DFT results

| Compound | Space group | System | measured | Method | Remark | Result |
|---|---|---|---|---|---|---|
| K5AuP2 | P63/mmc | Rb substituting for K (next to 7 K and 4 P), 1 in 30 | - | HSE06 | - | a-axis length 5.677 Å; lattice constant c 18.82 Å; average bond length at the dopant site (11 nearest neighbors) 3.699 Å; lattice volume change on a per-atom basis 0.420 % |
| Cs2Ag2TiS4 | P4_2/mcm | niobium substitutional on titanium, sublattice concentration 1/4 | - | r2SCAN | - | a-axis length 6.073 Å; lattice constant c 13.81 Å; average bond length at the dopant site (4 nearest neighbors) 2.369 Å; lattice volume change on a per-atom basis 0.599 % |
| M-type gadolinium orthotantalate | C2/c | rhenium substitutional on tantalum, dopant: Re, 25% | - | PBEsol | - | a-axis length 6.959 Å; unit cell dimension b 11.01 Å; lattice constant c 5.052 Å; lattice volume change on a per-atom basis -0.369 % |
| ordered Sn0.5Ge0.0625Si0.4375 | P-4 | arsenic substitutional on tin (site 2 of 4), sublattice concentration 1/16 | - | r2SCAN | - | a-axis length 6.018 Å; lattice constant c 11.86 Å; average bond length at the dopant site (4 nearest neighbors) 2.625 Å; lattice volume change on a per-atom basis -1.072 % |
| rutile vanadium(IV) oxide | - | scandium substitutional on vanadium, sublattice concentration 1/8 | - | r2SCAN | - | a-axis length 4.548 Å; lattice constant c 2.891 Å; average bond length at the dopant site (6 nearest neighbors) 2.074 Å; lattice volume change on a per-atom basis 2.554 % |
| ordered Ba0.5Ca0.5As | P-6m2 | - | - | r2SCAN | - | a-axis length 4.777 Å; lattice constant c 6.395 Å; calculated density 4.299 g cm⁻³; nearest-neighbor distance averaged over all atoms 2.866 Å; minimum nearest-neighbour distance 2.531 Å |
| Ir5InAl4 | P4/mmm | - | - | r2SCAN | - | a-axis length 2.982 Å; lattice constant c 15.86 Å |
| A15 W3Si | - | - | a = 4.91 Å (A15) | r2SCAN | - | a-axis length 4.914 Å |
| In3Ga3Al2P8 | P222 | - | - | r2SCAN | - | a-axis length 5.620 Å; unit cell dimension b 5.637 Å; lattice constant c 11.24 Å |
| In3GaSe4 | P3m1 | Zn substituting for Ga, 1 in 4 | - | r2SCAN+D3(BJ) | - | a-axis length 3.969 Å; lattice constant c 16.38 Å; average bond length at the dopant site (4 nearest neighbors) 2.523 Å; lattice volume change on a per-atom basis -1.186 % |
| CaH2PbO2Br2 | Cm | tellurium substitutional on bromine (site 2 of 2), sublattice concentration 1/8 | - | r2SCAN | - | a-axis length 11.72 Å; unit cell dimension b 3.938 Å; lattice constant c 7.363 Å; average bond length at the dopant site (2 nearest neighbors) 2.873 Å; lattice volume change on a per-atom basis 1.689 % |
| Ir2NiGa | Fm-3m | platinum substitutional on iridium, sublattice concentration 1/16 | - | r2SCAN | - | a-axis length 5.962 Å; average bond length at the dopant site (8 nearest neighbors) 2.592 Å; lattice volume change on a per-atom basis 0.249 % |
| Ge9Si7 | R3m | C substituting for Ge (site 6 of 9), 1 in 27 | - | r2SCAN | - | a-axis length 3.899 Å; lattice constant c 76.43 Å; average bond length at the dopant site (4 nearest neighbors) 2.043 Å; lattice volume change on a per-atom basis -2.612 % |
| Zn7S3Se4 | R3m | bismuth substitutional on selenium (site 2 of 4), sublattice concentration 1/12 | - | r2SCAN | - | a-axis length 3.932 Å; lattice constant c 68.04 Å; average bond length at the dopant site (4 nearest neighbors) 2.614 Å; lattice volume change on a per-atom basis 1.584 % |
| Ti5Mn4Co | P4/mmm | - | - | r2SCAN | doubtful | a-axis length 2.994 Å; lattice constant c 14.96 Å |
| Ca2Ir4ZnGe3 | P-4m2 | - | - | r2SCAN | - | a-axis length 4.174 Å; lattice constant c 10.24 Å |
| ZnSiO3 (zinc metasilicate) | R3m | nitrogen substitutional on oxygen (site 1 of 3), dopant: N, 8.33% | - | HSE06 | - | a-axis length 3.131 Å; lattice constant c 16.68 Å; average bond length at the dopant site (3 nearest neighbors) 1.818 Å; lattice volume change on a per-atom basis 0.433 % |
| VW3 | Immm | - | - | r2SCAN | - | a-axis length 4.413 Å; unit cell dimension b 4.419 Å; lattice constant c 6.242 Å; calculated density 16.44 g cm⁻³; nearest-neighbor distance averaged over all atoms 2.703 Å; average distance from V to its 8 nearest neighbors 2.704 Å |
| Pd3Bi3Sb | R-3 | Pb substituting for Bi, 1 in 12 | - | PBEsol | - | a-axis length 8.194 Å; lattice constant c 16.78 Å; average bond length at the dopant site (5 nearest neighbors) 2.935 Å; lattice volume change on a per-atom basis -0.127 % |
| Ca3GaO | Pm-3m | silicon substitutional on gallium, sublattice concentration 1/7 | - | r2SCAN | - | a-axis length 4.758 Å; average bond length at the dopant site (12 nearest neighbors) 3.335 Å; lattice volume change on a per-atom basis -0.762 % |
| MgSe (magnesium selenide) | Pmmn | sulfur substitutional on selenium (site 2 of 2), dopant: S, 8.33% | - | HSE06 | - | a-axis length 4.212 Å; unit cell dimension b 12.93 Å; lattice constant c 6.195 Å; average bond length at the dopant site (4 nearest neighbors) 2.476 Å; lattice volume change on a per-atom basis -1.044 % |
| LaIrAl6 | P4/mmm | - | - | r2SCAN | - | a-axis length 4.291 Å; lattice constant c 8.425 Å |
| Bi2Se2Te | Immm | - | Bi2Se2Te (skippenite, R-3m): density 7.94 g/cm³ (calculated from X-ray cell) | r2SCAN | - | a-axis length 4.296 Å; unit cell dimension b 5.844 Å; lattice constant c 13.81 Å; calculated density 6.740 g cm⁻³; nearest-neighbor distance averaged over all atoms 2.967 Å; minimum nearest-neighbour distance 2.929 Å |
| SnPO3F (stannous monofluorophosphate) | P2_1/c | - | a = 4.621, b = 12.644, c = 6.194 Å (crystal structure determination, on the paper's own axes) | r2SCAN+rVV10 | - | a-axis length 4.623 Å; unit cell dimension b 12.44 Å; lattice constant c 6.099 Å; calculated density 4.144 g cm⁻³; nearest-neighbor distance averaged over all atoms 1.629 Å; interaxial angle β in the conventional cell 98.11 deg |
| ReO3-type tungstia | - | copper substitutional on tungsten, sublattice concentration 1/8 | - | r2SCAN | - | a-axis length 3.800 Å; average bond length at the dopant site (6 nearest neighbors) 1.938 Å; lattice volume change on a per-atom basis 0.286 % |
| Sr3SeF3 | R-3 | chlorine substitutional on fluorine, sublattice concentration 1/12 | - | r2SCAN | - | a-axis length 7.409 Å; lattice constant c 21.22 Å; average bond length at the dopant site (4 nearest neighbors) 2.880 Å; lattice volume change on a per-atom basis 3.655 % |
| Cd2Si2P3As | C2 | - | - | HSE06 | - | a-axis length 12.00 Å; unit cell dimension b 5.727 Å; lattice constant c 5.767 Å; calculated density 4.264 g cm⁻³; nearest-neighbor distance averaged over all atoms 2.342 Å; interaxial angle β in the conventional cell 118.1 deg |
| SiBi3S6 | Cmc2_1 | gallium substitutional on silicon, sublattice concentration 1/4 | - | PBEsol | - | a-axis length 10.90 Å; unit cell dimension b 13.67 Å; lattice constant c 6.550 Å; average bond length at the dopant site (4 nearest neighbors) 2.290 Å; lattice volume change on a per-atom basis -0.161 % |
| Cd2Zn3S2Te3 | Cm | - | - | r2SCAN | - | a-axis length 7.360 Å; unit cell dimension b 4.249 Å; lattice constant c 17.61 Å |
| Zr5AlC2 | P-6m2 | zinc substitutional on aluminum, sublattice concentration 1/4 | - | r2SCAN | - | a-axis length 3.306 Å; lattice constant c 15.29 Å; average bond length at the dopant site (12 nearest neighbors) 3.175 Å; lattice volume change on a per-atom basis -0.045 % |
| TiFe2Al | P4/mmm | cadmium substitutional on aluminum, dopant: Cd, 25% | - | PBEsol | - | a-axis length 4.065 Å; lattice constant c 2.975 Å; average bond length at the dopant site (8 nearest neighbors) 2.577 Å; lattice volume change on a per-atom basis 3.179 % |
| TiSn2S6 | P-31m | antimony substitutional on tin, dopant: Sb, 16.7% | - | r2SCAN+D3(BJ) | - | a-axis length 6.247 Å; lattice constant c 5.851 Å; average bond length at the dopant site (6 nearest neighbors) 2.546 Å; lattice volume change on a per-atom basis -0.041 % |